DFT results

1. OsPt2Sb2As2Te2 [Pca2_1]: HSE06 calculated bandgap 0.2 eV
2. AgVOF4 [P2_1/c]: HSE06 calculated bandgap 3.3 eV
3. La6PtI10 [P-1]: HSE06 calculated bandgap 0.6 eV
4. Ga2Te3 [Cc]: an optimally tuned hybrid with spin-orbit coupling calculated bandgap 1.3 eV; vs measured: Ga2Te3 (F-43m): band gap = 1.1 eV (298 K)
5. KLiBa2B12Se2 [Imm2]: HSE06 calculated bandgap 0.0 eV
6. Sc4SnSe3 (scandium tin selenide) [I4/mmm]: PBEsol calculated bandgap 0.0 eV
7. In2Ga3O6(AsO4) [P-3]: r²SCAN+rVV10 calculated bandgap 1.6 eV
8. BiAs3O6 [P-3]: HSE06 calculated bandgap 4.6 eV
9. NaTaSe2 [R3m]: G0W0 with spin-orbit coupling calculated bandgap 0.9 eV
10. BaLu2Te4 (barium lutetium telluride) [Pnma], start: r²SCAN: GW (G0W0 from r²SCAN) calculated bandgap 1.8 eV
11. Tl2CuVTe4 (thallium copper vanadium telluride) [Fddd]: r²SCAN+rVV10 calculated bandgap 0.7 eV
12. Mg4HfRu6As6 [Im-3m]: r2SCAN calculated bandgap 0.0 eV
13. SrTiN2 (strontium titanium nitride) [P4/nmm]: HSE06 calculated bandgap 2.0 eV; vs measured: band gap = 1.63 eV (polycrystal, optical absorption edge)
14. Y2WO6 [C2/c]: HSE06 calculated bandgap 4.1 eV
15. β-MnS: HSE06 calculated bandgap 3.3 eV
16. Be3Al2C3 (beryllium aluminum carbide) [Cm]: r2SCAN calculated bandgap 1.0 eV
17. Bi2Cu4O5 (bismuth copper oxide) [C2]: HSE06 calculated bandgap 1.6 eV
18. Li3MgMnAl3O8 [R-3m]: r²SCAN+U calculated bandgap 3.9 eV
19. Ca2MnPtSi2O10 [P2/c]: r2SCAN calculated bandgap 0.3 eV
20. Fe8SnSe18 (iron tin selenide) [Pnnm]: HSE06 calculated bandgap 0.3 eV
21. Zr2Se3 (zirconium selenide) [C2/m]: r2SCAN calculated bandgap 0.0 eV
22. As2O5 [C2/c]: HSE06 calculated bandgap 4.0 eV
23. Mn2Fe(CN)6 [P-31m]: HSE06 calculated bandgap 4.9 eV
24. LaBiAl2O6 [Cmc21]: HSE06 calculated bandgap 5.0 eV
25. Zr3Si2 (zirconium silicide) [P4/mbm]: LDA calculated bandgap 0.0 eV
26. ZnAlON [Pmc2_1]: HSE06 calculated bandgap 3.4 eV
27. ScGaO3 [Pnma]: HSE06 calculated bandgap 5.4 eV
28. V16Mo16O87Se [Cm]: HSE06 calculated bandgap 1.3 eV
29. Mg16TcSb7N24 [Pm]: HSEsol calculated bandgap 1.3 eV
30. RbAlTh2Ti2O10 [P21/c]: HSE06 calculated bandgap 4.8 eV
31. WTe2 [Pmn21]: HSE06 calculated bandgap 0.0 eV; vs measured: WTe2 (Pmn21): band gap = 0.07 eV (nanostructure, 1 layer, micro-focus laser ARPES at 30-40 K)
32. Ba3PO2N2H [C2/c]: HSE06 calculated bandgap 3.7 eV